{"compound": "barium metasilicate (BaSiO3)", "space_group": "P212121", "system": "Se_O center (site 2 of 3), 1 of 24 replaced", "method": "DFT (LDA)", "calculated largest energy gap near the Fermi level [eV]": 3.754, "calculated E_gap (HOMO-LUMO) [eV]": 3.754}
{"compound": "LiMnPO5", "space_group": "P-1", "system": "Mn_Li^{0} center, 32-atom host supercell", "method": "DD-RSH-CAM", "calculated largest energy gap near the Fermi level [eV]": 3.579, "calculated E_gap (HOMO-LUMO) [eV]": 3.579, "net spin magnetisation per cell [Bohr magnetons]": 4, "highest spin moment of any atom [Bohr magnetons]": 4.347}
{"compound": "Mg2PN3", "space_group": "Cmc21", "system": "As_N center (next to 2 P), 1 of 18 replaced", "method": "hybrid DFT (HSE06)", "calculated largest energy gap near the Fermi level [eV]": 3.777, "calculated E_gap (HOMO-LUMO) [eV]": 3.777, "measured": "undoped Mg2PN3 (Cmc21): band gap 5.0 eV (powder, diffuse reflectance)"}
{"compound": "ordered WS0.5Se0.5Te", "space_group": "P3m1", "method": "SOGGA11", "calculated largest energy gap near the Fermi level [eV]": 0.598, "calculated E_gap (HOMO-LUMO) [eV]": 0.598}
{"compound": "Al6N2P3As", "space_group": "Cm", "method": "hybrid DFT (HSE06)", "calculated largest energy gap near the Fermi level [eV]": 1.385, "calculated E_gap (HOMO-LUMO) [eV]": 1.385}
{"compound": "BaSr2MgSi2O8", "space_group": "P-3m1", "system": "Cl_O center (6-fold site), 1 of 24 replaced", "method": "PBEsol+D3(BJ)", "calculated largest energy gap near the Fermi level [eV]": 2.859, "calculated E_gap (HOMO-LUMO) [eV]": 0.953}
{"compound": "Ca3RhFeO6", "space_group": "R-3c", "method": "PBEsol0", "calculated largest energy gap near the Fermi level [eV]": 3.257, "calculated E_gap (HOMO-LUMO) [eV]": 3.257, "highest spin moment of any atom [Bohr magnetons]": 4.095}
{"compound": "In3GaAl2As6", "space_group": "Pm", "method": "DFT (r2SCAN)", "calculated largest energy gap near the Fermi level [eV]": 0.826, "calculated E_gap (HOMO-LUMO) [eV]": 0.826}
{"compound": "FrAuCl3", "space_group": "I4/mmm", "system": "Te_Cl center (site 1 of 2), 1 of 24 replaced", "method": "hybrid DFT (HSE06)", "remark": "doubtful: the cells may be in different spin or electronic states, so their differences needn't come from the stated change", "calculated largest energy gap near the Fermi level [eV]": 0.785, "calculated E_gap (HOMO-LUMO) [eV]": 0.000, "highest spin moment of any atom [Bohr magnetons]": 0.733}
{"compound": "LiCuAl2Se4", "space_group": "I-42m", "method": "DFT (PBEsol)", "calculated largest energy gap near the Fermi level [eV]": 1.357, "calculated E_gap (HOMO-LUMO) [eV]": 1.357}
{"compound": "K2CaCdSb2", "space_group": "P-4m2", "system": "Zn_Cd center, 1 of 4 replaced", "method": "hybrid DFT (HSE06)", "calculated largest energy gap near the Fermi level [eV]": 1.275, "calculated E_gap (HOMO-LUMO) [eV]": 1.275}
{"compound": "Pb4Sn3Se7", "space_group": "C2/m", "system": "Sb substituting for Pb (site 2 of 2), 1 in 12", "method": "BLYP", "remark": "doubtful: the cells may differ in a second way, such as a distortion that only some of them made, so their differences needn't come from the stated change", "calculated largest energy gap near the Fermi level [eV]": 0.282}
{"compound": "ScHfTaO6", "space_group": "P42nm", "system": "Vac_Hf^{0} center, 36-atom host supercell", "method": "hybrid DFT (HSE06)", "calculated largest energy gap near the Fermi level [eV]": 2.751, "calculated E_gap (HOMO-LUMO) [eV]": 1.877, "net spin magnetisation per cell [Bohr magnetons]": 2, "highest spin moment of any atom [Bohr magnetons]": 1.111}
{"compound": "ScCd3InO6", "space_group": "R3m", "system": "Zn substituting for In, 1 in 4", "method": "HISS", "remark": "doubtful: this method may have relaxed the cell to another structure than the given one", "calculated largest energy gap near the Fermi level [eV]": 2.055, "highest spin moment of any atom [Bohr magnetons]": 0.315}
{"compound": "gold(III) phosphate (AuPO4)", "space_group": "C2/c", "system": "Ge_Au center, 1 of 6 replaced", "method": "DFT (LDA)", "remark": "doubtful", "calculated largest energy gap near the Fermi level [eV]": 1.417}
{"compound": "LaYCu2O2Te2", "space_group": "P4mm", "method": "r²SCAN+rVV10", "calculated largest energy gap near the Fermi level [eV]": 1.509, "calculated E_gap (HOMO-LUMO) [eV]": 1.509}
{"compound": "indium phosphide (InP)", "method": "DD-PBE0", "calculated largest energy gap near the Fermi level [eV]": 1.135, "calculated E_gap (HOMO-LUMO) [eV]": 1.135, "measured": "band gap 1.34 eV (zincblende, 300 K, direct)"}
{"compound": "Ga6P3As2Sb", "space_group": "Cm", "method": "hybrid DFT (HSE06)", "calculated largest energy gap near the Fermi level [eV]": 1.036, "calculated E_gap (HOMO-LUMO) [eV]": 1.036}
{"compound": "Rb4Cl3Br", "space_group": "I4/mmm", "system": "Te substituting for Cl (site 1 of 2), 1 in 15", "method": "hybrid DFT (HSE06)", "calculated largest energy gap near the Fermi level [eV]": 2.782, "calculated E_gap (HOMO-LUMO) [eV]": 1.271, "net spin magnetisation per cell [Bohr magnetons]": 1, "highest spin moment of any atom [Bohr magnetons]": 0.754}
{"compound": "ordered Cs1.5Na0.5MoO4", "space_group": "P-3m1", "system": "He_i^{0} center, 28-atom host supercell", "method": "DFT (PBEsol)", "calculated largest energy gap near the Fermi level [eV]": 4.469, "calculated E_gap (HOMO-LUMO) [eV]": 4.469}
{"compound": "Cs2ZnP2Se6", "space_group": "P-1", "system": "Al_Zn center, 1 of 4 replaced", "method": "hybrid DFT (HSE06)", "calculated largest energy gap near the Fermi level [eV]": 1.160, "calculated E_gap (HOMO-LUMO) [eV]": 1.115, "net spin magnetisation per cell [Bohr magnetons]": 1, "highest spin moment of any atom [Bohr magnetons]": 0.236}
{"compound": "Si8Ge3Sn5", "space_group": "P1", "method": "hybrid DFT (HSE06)", "calculated largest energy gap near the Fermi level [eV]": 0.631, "calculated E_gap (HOMO-LUMO) [eV]": 0.631}
{"compound": "Bi2SSe2", "space_group": "C2/m", "method": "DD-r²SCANH", "calculated largest energy gap near the Fermi level [eV]": 0.955, "calculated E_gap (HOMO-LUMO) [eV]": 0.955}
{"compound": "gallium niobate (GaNbO4)", "space_group": "I41md", "system": "Vac_Ga^{0} center, 36-atom host supercell", "method": "hybrid DFT (HSE06)", "calculated largest energy gap near the Fermi level [eV]": 1.786, "calculated E_gap (HOMO-LUMO) [eV]": 1.786, "net spin magnetisation per cell [Bohr magnetons]": 3, "highest spin moment of any atom [Bohr magnetons]": 0.849}